Computed values

| compound | space group | method | result | experiment |
|---|---|---|---|---|
| CeTe₃ | Cmcm, no. 63 | rVV10 | formation energy -1.0 eV/atom | - |
| rock-salt UN | - | HSE06+D3 | spin moment of U 1.71 μB | ordered moment = 0.75 μB (rocksalt, for U, neutron diffraction) |